At the PBEsol level, Pb4Sn2P2O13 in Imm2 (keeping the Pb4Sn2Sb2O13 lattice) shows a calculated smallest direct gap of 0.953 eV.
At the r2SCAN level, θ-TaN ((0001) plane strained biaxially by +2.4%) (remark: without LO-TO splitting) shows a top optical phonon of 518 cm-1.
In experiments on Ag (P63/mmc), the volume is 17.81 Å³/atom (diffraction). At the PET-MAD-S 1.6 (machine-learned potential) level, hcp Ag in P63/mmc (started as hcp) shows a volume of 17.5 Å³/atom.
At the PET-MAD-S 1.6 (machine-learned potential) level, Pb4TeSe3 in Pm-3m (uniaxial strain ∥ [111]: -1.2%) (remark: without LO-TO splitting) shows a top optical phonon of 86 cm-1.
At the LDA level, V2WMoS8 in P-6m2 (+1.5% biaxial strain in the (0001) plane, other dimensions held) shows a net moment of 0.00 μB/atom.
At the PBE level, MoTa3Co8 in P3m1 shows a density of states within about 0.4 eV of the Fermi level of 1.419 states/eV per atom.
At the HSE03 level, Rb3InO2 in R-3c shows a calculated smallest direct gap of 0.576 eV.
According to PET-OMat-S (machine-learned potential), Cd4SeSTe2 in Pm (+2.4% biaxial strain in the (001) plane) has a volume of 32.8 Å³/atom.
At the PBE level, WS3 in P6/mmm shows a density of 4.145 g/cm³, a mean distance to the nearest neighbour of 2.346 Å, a lattice constant a of 9.111 Å, a lattice constant c of 4.682 Å and a mean distance from the S site to its 2 nearest neighbours of 2.348 Å.
According to LAK, TaSbO5 in I4mm has a mean electron mass of 0.86 m_e.
According to PBE, δ-NbN (remark: without LO-TO splitting) has a top optical phonon of 355 cm-1.
When unstrained TiO2 (anatase, I41/amd) is measured, the electron mass is 1 m_e (smallest effective mass, slightly oxygen-deficient). According to GFN1-xTB (tight binding), TiO2-II in Pbcn (uniaxial strain ∥ [001]: +1%) (remark: doubtful) has a mean electron mass of 3.85 m_e.